HSE06 hybrid DFT gives VHf2MoC4 in Pmmm a density of states within about 0.2 eV of the Fermi level of 0.337 states/eV per atom. r2SCAN+D3(BJ) gives N in P-1 (remark: doubtful) a lattice constant a of 4.020 Å, a lattice constant b of 4.023 Å, a lattice constant c of 5.216 Å, a density of 1.103 g/cm³, a mean distance to the nearest neighbour of 1.093 Å and a shortest distance from N to its first shell of neighbours of 1.093 Å. Experimentally, N2 (cubic, Pa-3) has a density of 1.03 g/cm³. DFT-LDA gives Ba<sub>2</sub>Au<sub>4</sub>ZnGaIn<sub>2</sub> in C222 ((001) plane strained biaxially by +2%) (remark: doubtful) a density of states within about 0.2 eV of the Fermi level of 0.546 states/eV per atom. DFT (PBEsol) predicts that brookite TiO<sub>2</sub> (under +4.5% shear between [100] and [001]) (remark: without LO-TO splitting) has a top optical phonon of 846 cm⁻¹. As measured, unstrained TiO2 (rutile, P42/mnm) has a highest zone-centre phonon of 826 cm⁻¹ (Raman-active B2g mode). PET-OMAD-S (machine-learned potential) predicts that Pb<sub>7</sub>STe<sub>6</sub> in R-3m has a lowest optical phonon at the zone centre (negative if imaginary) of 22.91 cm⁻¹. SevenNet-0 (machine-learned potential) predicts that Pt<sub>2</sub>PdAl intermetallic in P4/mbm (remark: doubtful: it relaxed to a cell whose proportions differ from the given one's by over 8%) has an energy of formation of -0.70 eV per atom. TM predicts that PdCd in Pnma has a volume of 16.7 Å³ per atom. Experiment gives PdCd (P4/mmm) a volume of 16.64 Å³/atom (diffraction). r2SCAN meta-GGA gives GaAl<sub>2</sub>PAs<sub>2</sub> in I-4m2 (uniaxial strain ∥ [001]: -2%) (remark: without LO-TO splitting) a top optical phonon of 422 cm⁻¹.